{"formula": "UAl3", "sg": "Pm-3m", "xc": "AM05", "V/N [Å³ per atom]": 18.6, "observed": "volume = 19.23 Å³/atom (diffraction)"}
{"formula": "pyrite-type SiAs2", "xc": "PBE+D3", "formation enthalpy [eV atom⁻¹]": -0.01, "observed": "SiAs2 (Pbam): formation enthalpy = -11.1 kJ/mol (298 K, direct synthesis drop calorimetry)"}
{"formula": "TiBr2", "sg": "P-3m1", "xc": "LAK", "length of lattice vector a [angstrom]": 3.937, "lattice parameter c [angstrom]": 6.270, "observed": "a = 3.629, c = 6.492 Å (CdI2 type)"}
{"formula": "uvarovite (Cr2Ca3Si3O12)", "xc": "optB86b-vdW", "remark": "in its own antiferromagnetic order", "magnetic moment [μB per atom]": 0.00}
{"formula": "marcasite-type RuAs2", "sg": "Pnnm", "xc": "vdW-DF3-opt2", "V/N [Å³ per atom]": 16.9, "observed": "volume = 16.61 Å³/atom (diffraction)"}
{"formula": "Cu3Au-type PbPd3", "xc": "r²SCAN0", "formation enthalpy [eV atom⁻¹]": -0.49, "observed": "formation enthalpy = -118.4 kJ/mol (high-temperature direct synthesis calorimetry)"}
{"formula": "danburite (CaSi2B2O8)", "xc": "r²SCAN+D3", "remark": "of the electrons alone, at long wavelengths", "refractive index n": 1.65, "linear birefringence": 0.00442, "observed": "refractive index = 1.633 (danburite, at 589 nm), size of the birefringence = 0.006 (danburite, single crystal, at 589 nm, approximate, yellow natural gem)"}
{"formula": "KInTe2O6", "sg": "Pnma", "xc": "optB86b-vdW", "V/N [Å³ per atom]": 15.9, "observed": "volume = 16.01 Å³/atom (298 K, diffraction)"}
{"formula": "beta-brass (ZnCu)", "xc": "PBEsol", "V/N [Å³ per atom]": 12.3, "observed": "volume = 12.77 Å³/atom (diffraction)"}
{"formula": "rutile-type CrO2", "xc": "r²SCAN", "longitudinal acoustic velocity (v_L) [km s⁻¹]": 9.23, "shear-wave speed [km s⁻¹]": 5.02, "Debye temperature [K]": 775}
{"formula": "L21 VRu2Ge", "xc": "HSE06+D3", "V/N [Å³ per atom]": 12.8}
{"formula": "rock-salt CsH", "sg": "Fm-3m", "xc": "MS2", "formation enthalpy [eV atom⁻¹]": -0.26, "observed": "formation enthalpy = -54.21 kJ/mol, or -0.2809 eV/atom (powder, tabulated standard enthalpy of formation)"}
{"formula": "FeBaF4", "sg": "Cmc21", "xc": "HSE06", "site-resolved spin magnetic moment of Fe [μB]": 3.42, "observed": "ordered moment = 4.1 μB (for Fe, 4.2 K)"}
{"formula": "orthorhombic GaLaO3", "xc": "r²SCAN", "V/N [Å³ per atom]": 11.9, "observed": "volume = 11.78 Å³/atom (diffraction)"}
{"formula": "AlYO3", "sg": "Pnma", "xc": "LDA", "low-frequency dielectric constant": 16.2, "observed": "static permittivity = 16 (orthorhombic, at 1 MHz)"}
{"formula": "InF3", "sg": "R-3c", "xc": "r²SCAN", "length of lattice vector a [angstrom]": 5.326, "lattice parameter c [angstrom]": 14.576, "observed": "a = 5.419, c = 14.43 Å (VF3 type)"}
{"formula": "wurtzite ZnO", "sg": "P63mc", "xc": "r²SCAN+D4", "incompressibility [GPa]": 153, "observed": "bulk modulus = 139.4 GPa (wurtzite)"}
{"formula": "Li2CdGeS4", "sg": "Pmn21", "xc": "PBE0", "calculated smallest direct band-gap energy E_g,dir [eV]": 4.16, "observed": "band gap = 3.15 eV"}
{"formula": "B2 CsCl", "xc": "r²SCAN+D3", "elastic stiffness c33 [GPa]": 38.8, "elastic stiffness c44 [GPa]": 10.6, "elastic stiffness c66 [GPa]": 10.6, "observed": "C44 = 8 GPa (CsCl structure, single crystal, 298 K, adiabatic, ultrasonic)"}
{"formula": "Cr3Ir", "sg": "Pm-3n", "xc": "revPBE", "site-resolved spin magnetic moment of Cr [μB]": 1.23}
{"formula": "gamma-CuBr", "xc": "revPBE", "ε_inf": 5.90, "observed": "electronic permittivity = 4.08 (zincblende)"}
{"formula": "C15 Al2Y", "xc": "rVV10", "elastic stiffness c33 [GPa]": 176, "elastic stiffness c44 [GPa]": 57.7, "elastic stiffness c66 [GPa]": 57.7}
{"formula": "MgSrF4", "sg": "P21", "xc": "r²SCAN", "cohesion energy [eV atom⁻¹]": 5.18}
{"formula": "SrIn2O4", "sg": "Pnma", "xc": "PBEsol", "calculated smallest direct band-gap energy E_g,dir [eV]": 2.00, "observed": "band gap = 3.6 eV (tunnel structure)"}
{"formula": "InKS2", "sg": "C2/c", "case": "using the r2SCAN-rVV10 relaxed structure", "xc": "LC-ωPBE", "calculated smallest direct band-gap energy E_g,dir [eV]": 8.25}
{"formula": "Mg10Si3O18H4", "sg": "Pnn2", "xc": "optB86b-vdW", "formation enthalpy [eV atom⁻¹]": -2.64, "observed": "Mg10Si3O18H4 (superhydrous B, Pnnm): formation enthalpy = -9328 kJ/mol, or -2.762 eV/atom (298 K, drop-solution calorimetry)"}
{"formula": "cubic Si3N4", "xc": "rev-vdW-DF2", "calculated smallest direct band-gap energy E_g,dir [eV]": 3.40, "observed": "band gap = 5.05 eV (γ, spinel, direct)"}
{"formula": "rock-salt AgBr", "sg": "Fm-3m", "xc": "r²SCANh", "low-frequency dielectric constant": 12.3, "observed": "static permittivity = 12.5 (298 K)"}
{"formula": "B2 TlBr", "xc": "r²SCAN+D4", "remark": "without LO-TO splitting", "highest-frequency Γ mode without LO–TO splitting [cm⁻¹]": 35, "observed": "zone-centre TO phonon = 43 cm⁻¹ (infrared reflectivity oscillator fit)"}
{"formula": "Bi2Cs3Br9", "sg": "P-3m1", "xc": "HSE06", "V/N [Å³ per atom]": 41.1, "observed": "volume = 38.79 Å³/atom (diffraction)"}
{"formula": "rutile NiF2", "sg": "P42/mnm", "xc": "rVV10", "longitudinal acoustic velocity (v_L) [km s⁻¹]": 5.96, "shear-wave speed [km s⁻¹]": 2.77, "Debye temperature [K]": 399, "observed": "longitudinal speed of sound = 6.147 km/s (rutile, 300 K, isotropic Hill average from single-crystal elastic constants, ultrasonic pulse), transverse speed of sound = 3.088 km/s (rutile, 300 K, isotropic Hill average from single-crystal elastic constants, ultrasonic pulse), Debye temperature = 459 K (single crystal, from elastic constants)"}
{"formula": "rock-salt EuTe", "xc": "B3LYP", "remark": "of the electrons alone, at long wavelengths", "refractive index n": 2.45, "linear birefringence": 0.000, "observed": "refractive index = 2.7 (at 589 nm)"}